Computed values

Cd$_{3}$Mg$_{2}$SeTe$_{4}$ in R3m, (11$\bar{2}$0)-oriented surface, d$_{slab}$ = 4.5 Å by LDA -> electron affinity 3.5 eV
Al$_{3}$Au$_{3}$La in Pmmn by PBEsol -> bulk modulus 110 GPa
rock-salt ZnO, tin-for-zinc substitution, substituted fraction x = 1/27 by vdW-DF-cx -> calculated widest gap near the Fermi level 0.578 eV, calculated gap between filled and empty levels 0.545 eV; vs lab value: undoped ZnO (phase not stated): band gap 3.2 eV (probably optical gap)
IrFeTi$_{2}$ in P4/mmm, neutral missing titanium atom, periodic cell with 32 atoms by MS0 -> density of states within about 0.4 eV of the Fermi level 0.507 states/eV per atom, spin polarisation near the Fermi level 39.92 %, net spin moment of the cell 3.202 μB, largest spin moment on one atom 1.039 μB
InNi$_{2}$CoSb in P$\bar{6}$m2, (11$\bar{2}$0)-oriented surface, d$_{slab}$ = 8.2 Å by SCAN+rVV10 -> work function 4.6 eV
TiSrN$_{2}$ in P4/nmm, (100)-oriented surface, d$_{slab}$ = 13.5 Å by HSE06 -> calculated band gap 2.4 eV; vs lab value: bulk TiSrN2 (P4/nmm): band gap 1.63 eV (polycrystal, optical absorption edge)
VNbO4 in C2/m, (001) surface, 18.7 Å film by HISS -> net magnetic moment 0.3 μB/atom
Cd$_{2}$Pb$_{4}$O$_{4}$BrCl$_{3}$ in P1 by HSE06 -> calculated band gap 3.3 eV